Q: What does HSE06 give for Br2CdFTl in P21/m, No. 11?
A: The calculated minimum direct band gap is 4.250 eV.

Measurements on LiO (P63/mmc) find an optical gap of 3.0 eV (powder, 295 K, UV/Vis diffuse reflectance).
Task: estimate the HSE06 result for LiO (dilithium peroxide) in Pnma, No. 62.
Answer: calculated minimum direct band gap 5.591 eV

Task: estimate the r2SCAN result for the (100) surface of Al2InP2Sb in I-4m2, No. 119 (slab thickness = 4.1 Å).
Answer: calculated minimum direct band gap 1.798 eV

Q: What does optB88-vdW give for the (100) surface of SiSn in C2, No. 5 (H-passivated thin film, t = 13.2 Å)?
A: The calculated minimum direct band gap is 1.191 eV.

Task: estimate the HSE06 result for the (110) surface of AsCuTe3 in Cmc21, No. 36 (slab thickness = 12.4 Å).
Answer: calculated minimum direct band gap 0.820 eV

Q: What does HSE12s give for the (100) surface of Ge2Si in P2/m, No. 10 (H-passivated thin film, t = 10.3 Å)?
A: The calculated minimum direct band gap is 1.886 eV.

Q: What does HSE06 give for CsPbBiCl6 in P312?
A: The calculated minimum direct band gap is 4.403 eV.

As measured, In0.5Al0.5P (zincblende random alloy, F-43m) has a smallest direct gap of 2.6 eV (film, low-temperature optical absorption).
Task: estimate the HSE06 result for the (110) surface of AlInP2 in I-42d, No. 122 (slab thickness = 6.0 Å).
Answer: calculated minimum direct band gap 1.405 eV